DFT results

compound  space group  system  method  remark  result  lab value
galena (PbS)  -  Mg_Pb, x_Mg = 12.5%  PBEsol  -  calculated occupied-unoccupied gap 0.131 eV; calculated widest DOS gap near the Fermi level EF 0.250 eV  undoped PbS (Fm-3m): band gap = 0.41 eV (powder, diffuse reflectance)
Zr3GeO8  I-42m  Mo substituting for Ge, 1 in 4  HISS  -  calculated occupied-unoccupied gap 4.282 eV; net magnetic moment of the simulation cell (spin only) 2 μ_B  -
cubic Ag1 O8 Pd6 Y1  No. 200  O_i×, periodic cell with 32 atoms  HSE06  -  calculated occupied-unoccupied gap 0.000 eV  -
trigonal In8 S1 Se4 Te3  No. 156  P_Se (site 3 of 4), 1 in every 12 substituted  rVV10  doubtful: the moment doesn't fit the electron count, so bands are partly filled on this k-mesh  calculated occupied-unoccupied gap 0.000 eV  -
rhombohedral Ge14 Si1 Sn1  No. 160  Cu_i×, periodic cell with 48 atoms  GFN1-xTB (tight binding)  -  calculated occupied-unoccupied gap 0.000 eV  -
hexagonal Mg1 S3 Zn2  No. 186  Mg_i×, periodic cell with 36 atoms  HSE06  -  calculated occupied-unoccupied gap 1.537 eV  -
tetragonal Hf1 Ni1 Si2 Ti1  No. 119  Sc_Hf, 1 in every 5 substituted  HSE06  -  calculated occupied-unoccupied gap 0.000 eV  -
beta-TeO3  -  Li_Te, 1 in every 8 substituted  HSE12s  -  calculated occupied-unoccupied gap 0.595 eV; net magnetic moment of the simulation cell (spin only) 5 μ_B; largest single-site spin moment (m_max) 0.674 μ_B  -
trigonal As6 Ga1 In5  No. 156  V_In× (site 4 of 5), periodic cell with 36 atoms  LDA  -  calculated occupied-unoccupied gap 0.000 eV  -
monoclinic Cl3 Cu1 Fr1  No. 15  -  HISS  -  calculated occupied-unoccupied gap 3.498 eV; largest single-site spin moment (m_max) 0.698 μ_B  -
monoclinic Ga3 In3 P1 Sb5  No. 8  B_Ga (site 1 of 3), x_B = 11.1%  vdW-DF3-opt1  -  calculated occupied-unoccupied gap 0.121 eV  -
Ti3Al  P63/mmc  W substituting for Al, 1 in 6  HSE06  -  calculated occupied-unoccupied gap 0.000 eV  -
cubic Ru3 Sn7  No. 229  Cd_Ru, 1 in every 12 substituted  PBEsol  -  calculated occupied-unoccupied gap 0.000 eV  -
tetragonal F4 Pd1 Sr1  No. 140  Pb_Sr, 1 in every 4 substituted  DD-RSH-CAM  -  calculated occupied-unoccupied gap 7.554 eV  -
rhombohedral Mo1 S4 W1  No. 160  Al_Mo (site 2 of 2), x_Al = 16.7%  r2SCAN+D3(BJ)  -  calculated occupied-unoccupied gap 0.000 eV  -
Ba3NiN2O  P4/mmm  neutral O vacancy, 28-atom cell  LC-ωPBE  -  calculated occupied-unoccupied gap 3.789 eV; net magnetic moment of the simulation cell (spin only) 8 μ_B; largest single-site spin moment (m_max) 1.226 μ_B  -